Computed values

[HSE06+D3(BJ)] BiSb3S4Te2 (Cm), +2% [010] uniaxial strain, lateral dimensions fixed: calculated band-gap energy = 0.94 eV
[r2SCAN] HP-Bi2O3 (P31c), -1.6% biaxial strain in the (10-10) plane: calculated band-gap energy = 2.08 eV; vs experiment: Bi2O3 (phase not stated): band gap 2.8 eV (n-type)
[LAK] TiAuZn2 (F-43m), lattice fixed to that of TiPdZn2: calculated band-gap energy = 0.00 eV
[PBEsol+SOC] CePdBi (P63/mmc): calculated band-gap energy = 0.00 eV
[HSE06] Zn4Si (Im-3m), lattice fixed to that of Au4Si: calculated band-gap energy = 0.00 eV
[LDA] InGa6P7 (Imm2): calculated band-gap energy = 1.24 eV
[LDA] Zr2TiAg (P42/mmc): calculated band-gap energy = 0.00 eV
[HSE06] TiCoPtAl (I-4m2): calculated band-gap energy = 0.00 eV
[evGW0@r2SCAN] GaBNP (Pmc21): calculated band-gap energy = 1.49 eV
[LDA] Cu3In (Pm-3m), lattice fixed to that of Cu3Al: calculated band-gap energy = 0.00 eV
[LDA] KAgF6 (R-3m), external pressure of 3 GPa: calculated band-gap energy = 1.30 eV
[HSE06] Ta2CrRuN2 (P4mm): calculated band-gap energy = 0.00 eV
[HSE06] TiAuGa (F-43m), (001) biaxial strain, ε_∥ = -3.6%, ε_⊥ = 0: calculated band-gap energy = 1.01 eV
[HSE06] LiHf2Ti (P4/mmm): calculated band-gap energy = 0.00 eV
[HSE06] Nb3In (P63/mmc): calculated band-gap energy = 0.00 eV; vs experiment: Nb3In (Pm-3n): band gap 0 eV (a metal, no gap)
[PBEsol+DMFT] WMoS4 (Amm2): calculated band-gap energy = 1.01 eV; vs experiment: WMoS4 (alloy, P63/mmc): band gap 1.4 eV (photoluminescence at ambient conditions)
[PBE0+SOC] InCdGaF6 (P312), +3.6% biaxial strain in the (0001) plane, other dimensions held: calculated band-gap energy = 4.64 eV
[HSE06] TaNbAu8 (Cmmm): calculated band-gap energy = 0.00 eV
[PBEsol+D3(BJ)] InGa4PSb4 (I-4), lattice fixed to that of InAl4PSb4 (remark: doubtful: the gap is so narrow that the bands may be crossed or inverted): calculated band-gap energy = 0.07 eV
[HSE06+D3] HgI2 (Cmc21), at 1 GPa: calculated band-gap energy = 2.76 eV; vs experiment: HgI2 (β, Cmc21) at ambient pressure: band gap 2.39 eV
[HSE06] RhSb (P63/mmc): calculated band-gap energy = 0.00 eV
[TASK] Cs2KNb3O9 (P3m1): calculated band-gap energy = 3.78 eV
[r2SCAN+D3(BJ)-ATM] AuGaSTe (I212121), lattice fixed to that of AgGaSTe (remark: doubtful: the gap is so narrow that the bands may be crossed or inverted): calculated band-gap energy = 0.04 eV
[HSE06+D3] AgH4MoNSe4 (I-4), lattice fixed to that of AgH4MoNS4: calculated band-gap energy = 1.50 eV
[LDA] HgSbP (Cm), +1.6% uniaxial strain along [010], other dimensions held: calculated band-gap energy = 0.00 eV
[r2SCAN+rVV10] WB2 (tungsten diboride) (R-3m): calculated band-gap energy = 0.00 eV; vs experiment: WB2 (P63/mmc): band gap 0 eV (metallic, no gap)
[HSE06] NaIn2I3 (Immm): calculated band-gap energy = 2.15 eV
[r2SCAN+SOC] ScZrIr2 (C2/m): calculated band-gap energy = 0.00 eV
[PBEsol] Au3InSnBi (R3), shear strain of +3.6% between the [11-20] and [1-100] directions: calculated band-gap energy = 0.00 eV
[GAM] Ti5Ge (Cmmm): calculated band-gap energy = 0.00 eV
[r2SCAN+SOC] BaCa2Ag (P4/mmm): calculated band-gap energy = 0.00 eV
[PBEsol] Y3InZn2 (P4/mmm): calculated band-gap energy = 0.00 eV